ThGeTe (space group #139)
functional: r2SCAN+SOC
remark: The undoped crystal's own electrons and holes change the coefficient by 10 μV/K or more up to 10²⁰ per cm³ at 300 K, up to 10²¹ at 600 K and up to 10²¹ at 900 K, and the second set's often at heavier doping and lower temperature too. Those values, of which some even have their sign reversed, hang on the overlap, and on giving electrons and holes the same relaxation time. r2SCAN can close a real gap. HSE06 gives these bands no gap
undoped carriers of each sign (300 K): 3.7e+20 per cm³
undoped carriers of each sign (600 K): 4.6e+20 per cm³
undoped carriers of each sign (900 K): 5.7e+20 per cm³

monoclinic Y2O3 (space group #12)
functional: r2SCAN
rms displacement along one axis at 0 K (Y): 0.035 Å
rms displacement along one axis at 0 K (O): 0.057 Å

CaTa4O11 (space group P6322)
functional: r2SCAN
electronic permittivity: 4.74
ionic permittivity: 32.9
refractive index: 2.18
birefringence: 0.057
reflectance below the gap: 0.137
electronic polarisability: 27.3 Å³ per formula unit

CdP2 (space group I4122)
functional: r2SCAN
remark: without LO-TO splitting
highest zone-center phonon: 447 cm⁻¹
lab value: CdP2 (P43212): highest zone-centre phonon 465.7 cm⁻¹ (single crystal, infrared reflectance)

AlZnIr2 (space group #123)
functional: PBEsol+SOC
phonon energy below which half of the resistivity at 77 K lies: 13 meV

stannite Cu2CdSnSe4 (space group I-42m), Sn 3d core level, reference: white tin, in space group 141
functional: r2SCAN
binding energy from the Fermi level: 486.33 eV
binding energy shift: 1.43 eV
initial state part of the shift: 0.80 eV
screening part of the shift: 0.63 eV

Nb2Si (space group I4/mcm)
functional: r2SCAN
resistivity rise at 300 K: 0.37 % per K
resistivity at 77 K: 6.0 μΩ cm
resistivity of 8nm wire along best of three axes at 300 K: 41 μΩ cm
current weighted mean free path at 300 K: 4.5 nm
Drude lifetime at 300 K: 10 fs
electronic thermal conductivity by Wiedemann Franz at 300 K: 17 W/(m K)

ordered TiGe0.75Si0.25 (space group #11)
functional: r2SCAN
remark: may be too low, without LO-TO splitting
highest phonon frequency: 408 cm-1

Al3CuP2Se2 (space group #115)
functional: r2SCAN
rms displacement at 298 K (Se, c): 0.088 Å
rms displacement at 298 K (Se, perpendicular to c): 0.093 Å

AuAgBaGeSe4 (space group #5)
functional: r2SCAN+rVV10
nearest neighbours (Ge–Se): 2.35 Å
nearest neighbours (Au–Se): 2.46 Å
nearest neighbours (Ag–Se): 2.57 Å
nearest neighbours (Ba–Se): 3.36 Å

ZnBeSe2 (space group I-42d), holes
functional: HSE06+SOC
highest power factor over relaxation time (300 K): 7.1 ×10¹⁰ W/(m K² s)
highest power factor over relaxation time (600 K): 24 ×10¹⁰ W/(m K² s)
highest power factor over relaxation time (900 K): 50 ×10¹⁰ W/(m K² s)

Bi2Mn2Ca (space group #164), at 300 K
functional: r2SCAN+rVV10
lattice thermal conductivity: 4.6 W/(m K)
isotopically pure lattice thermal conductivity: 4.6 W/(m K)
lattice thermal conductivity in 100 nm grains: 3.1 W/(m K)
lattice thermal diffusivity: 3.2 mm²/s
isochoric heat capacity: 1.45 MJ/(m³ K)
heat capacity weighted anharmonic linewidth percent of frequency: 1.1